First-principles data

Calculations on Ba2ZnWO6 in Fm-3m (on the r2SCAN structure) with LAK yield a calculated E$_g$ of 3.6 eV.

Calculations on B$_6$P in R$\bar{3}$m (at the r2SCAN geometry) with G₀W₀@PBE yield a calculated E$_g$ of 3.3 eV. Experiment gives it a band gap of 3.3 eV (300 K, indirect).

Calculations on CdCl2-type CoCl$_2$ (using the Hubbard-U-corrected r2SCAN-rVV10 structure) with r2SCANh yield a calculated E$_g$ of 3.4 eV. In the lab, it shows an optical gap of 3.35 eV (single crystal, charge-transfer absorption edge).

Calculations on Zn2MoO4(SeO3) in P21 (on the r2SCAN structure) with HISS yield a calculated E$_g$ of 6.0 eV.

With B3LYP, we obtain for wolframite InTaO$_4$ in P2/c a calculated E$_g$ of 5.5 eV.

Calculations on β-CdP$_2$ in P4$_3$2$_1$2 with revPBE yield a calculated E$_g$ of 1.5 eV. Measurements on CdP2 (P43212) find a band gap of 2.02 eV (single crystal, 293 K).

With DD-RSH-CAM, we obtain for samarium bismuth tungsten oxide (SmBiW$_2$O$_9$) in Pnma (at the r2SCAN geometry) (remark: 4f levels left out) a calculated E$_g$ of 5.4 eV.

With B3LYP, we obtain for sylvanite (AgAuTe$_4$) a calculated E$_g$ of 0.7 eV. As measured, it has a band gap of 0 eV (metallic, no gap).

With optB88-vdW, we obtain for Ba$_5$(BO$_3$)$_3$F in Pnma a calculated E$_g$ of 4.1 eV. Experiment gives it an optical gap of 5.42 eV (orthorhombic, Sr5(BO3)3F type, single crystal, 80 K, optical absorption).

Calculations on zircon-type YAsO4 in I41/amd (on the r2SCAN structure) with an optimally tuned hybrid with spin-orbit coupling yield a calculated E$_g$ of 7.4 eV.

With r2SCAN+D4, we obtain for tetragonal LaOCl in P4/nmm a calculated E$_g$ of 4.5 eV.

Calculations on barium gadolinium zinc oxide (BaGd$_2$ZnO$_5$) in Pnma with HSE06 yield a calculated E$_g$ of 4.6 eV.

Calculations on alpha-AlO(OH) with r2SCANh yield a calculated E$_g$ of 7.6 eV.

Calculations on strontianite (SrCO3) in Pnma with HSE06+D3 yield a calculated E$_g$ of 6.5 eV.

Calculations on SbSeI in Pnma (r2SCAN+rVV10 optimized structure) with r2SCAN0 yield a calculated E$_g$ of 2.8 eV. Experiment gives SbSeI (Pnma) an optical gap of 1.63 eV (optical absorption).

With HSE06, we obtain for α-La$_2$S$_3$ a calculated E$_g$ of 1.7 eV. In experiments on La2S3 (phase not stated), the band gap is 2.7 eV.

Calculations on copper cobalt tin sulfide (Cu$_2$CoSnS$_4$) in I$\bar{4}$2m with r2SCAN yield a calculated E$_g$ of 0.7 eV.

Calculations on matlockite-type BiOI with HSE06, corrected for spin-orbit coupling yield a calculated E$_g$ of 1.9 eV. In the lab, it shows a band gap of 1.8 eV.

With PBEsol with ACBN0's U's, we obtain for CsHoZnTe3 in Cmcm (on the r2SCAN+rVV10 structure) (remark: 4f levels left out) a calculated E$_g$ of 2.0 eV. Experimentally, it has a band gap of 2.12 eV (orthorhombic, approximate).

Calculations on sinoite (Si$_2$ON$_2$) with rVV10 yield a calculated E$_g$ of 4.7 eV.

With HISS, we obtain for trigonal SrGe$_2$ (at the r2SCAN geometry) a calculated E$_g$ of 0.0 eV.

With rVV10, we obtain for Hg2SO4 in P2/c a calculated E$_g$ of 1.7 eV.

With r2SCAN-L, we obtain for K2AgVS4 in Fddd a calculated E$_g$ of 1.4 eV.

Calculations on sillenite Bi$_{12}$TiO$_{20}$ (at the r2SCAN geometry) with HLE17 yield a calculated E$_g$ of 3.2 eV. In experiments on Bi12TiO20 (I23), the band gap is 3.1 eV (sillenite, single crystal).